Calculated properties

PET-OMat-S (machine-learned potential) run on Co4GaGe3 (Pmc21), at a pressure of 4.5 GPa finished: atomic volume = 12.9 Å3/atom
r²SCAN run on TiNbC2 (P4/mmm) finished: atomic volume = 10.9 Å3/atom
PBE+U run on Mn4TiVO8 (P1) finished: atomic volume = 12.0 Å3/atom
PET-OMat-S (machine-learned potential) run on In4BrClI2 (Cm), at a pressure of 1.5 GPa finished: atomic volume = 33.0 Å3/atom
PBE+D3 run on cubic perovskite rubidium zinc fluoride (Pm-3m), biaxially strained by +2% in the (110) plane finished: atomic volume = 15.1 Å3/atom; vs measured: unstrained RbZnF3 (P63/mmc): volume = 14.50 Å³/atom (diffraction)
MACE-MPA-0 (machine-learned potential) run on Cd5SeTe4 (R3m) finished: atomic volume = 35.5 Å3/atom
GGA-PBEsol run on MgCdHf2O6 (Pmn21) finished: atomic volume = 11.7 Å3/atom
GGA-PBE run on Ce2Pt2CdPb (Cm), biaxially strained by +4.5% in the (001) plane finished: atomic volume = 26.2 Å3/atom
PET-OMAD-S (machine-learned potential) run on AlB2-type molybdenum diboride finished: atomic volume = 8.6 Å3/atom; vs measured: volume = 8.14 Å³/atom (diffraction)
LAK run on Y2O2Se (yttrium oxyselenide) (P-3m1), uniaxial strain ∥ [0001]: -1% finished: atomic volume = 17.7 Å3/atom
GGA-PBEsol run on K2VNbO6 (P4/mmm) finished: atomic volume = 11.8 Å3/atom
PET-OMat-S (machine-learned potential) run on B33 ZrNi (Cmcm), at a pressure of 10 GPa finished: atomic volume = 15.7 Å3/atom; vs measured: ZrNi (Cmcm) at ambient pressure: volume = 16.65 Å³/atom (diffraction)
GFN1-xTB (tight binding) run on WMo2VS8 (Pmm2) finished: atomic volume = 16.8 Å3/atom
PET-MAD-S 1.6 (machine-learned potential) run on PbTiO2S (P4mm), at a pressure of 10 GPa finished: atomic volume = 14.7 Å3/atom
GFN1-xTB (tight binding) run on PtS (P42/mmc), +1.5% biaxial strain in the (100) plane finished: atomic volume = 18.7 Å3/atom; vs measured: unstrained PtS (P42/mmc): volume = 18.36 Å³/atom (diffraction)
GGA-PBEsol run on Lu2Ni12P7 (P-6) finished: atomic volume = 11.8 Å3/atom
GFN1-xTB (tight binding) run on GaAl2P3 (Cc), biaxially strained by +3.6% in the (010) plane finished: atomic volume = 22.9 Å3/atom
PET-OMat-S (machine-learned potential) run on Be3Cu (C2/m) finished: atomic volume = 8.8 Å3/atom
SevenNet-0 (machine-learned potential) run on Nb4Co7Cu (P2/m), uniaxial strain ∥ [001]: +0.5% finished: atomic volume = 12.9 Å3/atom
r²SCAN run on HAuO2 (Pmn21), at a pressure of 10 GPa finished: atomic volume = 9.4 Å3/atom
optB88-vdW run on Ge2ZrTiO6 (R3m), uniaxial strain ∥ [0001]: +1.2% finished: atomic volume = 13.5 Å3/atom
LDA run on zinc-blende indium phosphide (F-43m) finished: atomic volume = 24.8 Å3/atom; vs measured: volume = 25.41 Å³/atom (diffraction)
GGA-PBE run on ZrV2H4 (I41/a) finished: atomic volume = 8.4 Å3/atom
PBE+U run on MgAg2VF7 (Imma) finished: atomic volume = 13.9 Å3/atom
r²SCAN+D3(BJ)-ATM run on MgZnO2 (C2/m), at a pressure of 2.5 GPa finished: atomic volume = 9.3 Å3/atom
PET-MAD-S 1.6 (machine-learned potential) run on WMoN2 (P63/mmc) finished: atomic volume = 10.0 Å3/atom
PBE+D3(BJ) run on AsF5 (I4/m), +1.6% biaxial strain in the (001) plane (remark: doubtful) finished: atomic volume = 14.1 Å3/atom; vs measured: unstrained AsF5 (P63/mmc): volume = 15.42 Å³/atom (diffraction)
LDA run on Cd3BiNAs2 (P-6m2) finished: atomic volume = 25.2 Å3/atom
PET-OMat-S+D3(BJ) (machine-learned potential) run on o-lithium manganese(III) oxide, biaxially strained by +1.5% in the (010) plane finished: atomic volume = 9.5 Å3/atom; vs measured: unstrained LiMnO2 (Pmmn): volume = 9.26 Å³/atom (diffraction)
GGA-PBE run on HfZr (P-6m2), at a pressure of 1.5 GPa finished: atomic volume = 22.6 Å3/atom
LDA run on MgCdSe2 (P3m1) finished: atomic volume = 26.4 Å3/atom
PBE+D3(BJ) run on MoSeTe (P-3m1), biaxially strained by +3% in the (0001) plane finished: atomic volume = 22.9 Å3/atom